Simulation summary

HSE06 gives orthorhombic SiGe in Pmna, #53 (-3% biaxial strain in the (001) plane) a computed Eg (direct) of 1.278 eV.

rVV10 predicts that SnGe7Se8 in Cm (+0.8% biaxial strain in the (001) plane) has a computed Eg (direct) of 0.931 eV.

HSE06 gives KZnF3 fluoroperovskite (-1.6% uniaxial strain along [001]) a computed Eg (direct) of 7.426 eV.

PBEsol gives monoclinic MgV2O6 in C2/m, #12 a computed Eg (direct) of 2.675 eV.

PW91 gives tetragonal NaLaTi2O6 in P4/mmm, #123 a computed Eg (direct) of 2.190 eV.

HSE06 gives monoclinic GaAl7P8 in Pm, #6 (+1% uniaxial strain along [010]) a computed Eg (direct) of 2.452 eV.

GW (G0W0@PBE) predicts that 2H-SnS2 in P-3m1 (+0.75% shear strain between [11-20] and [0001]) has a computed Eg (direct) of 2.497 eV. Experimentally, unstrained SnS2 (P-3m1) has a smallest direct gap of 2.88 eV (optical measurement).

r2SCAN gives rhombohedral ZnSnO3 in R32, #155 (at 2.5 GPa) a computed Eg (direct) of 2.035 eV. When ZnSnO3 (R-3) at ambient pressure is measured, the band gap is 3.7 eV (powder, optical absorption).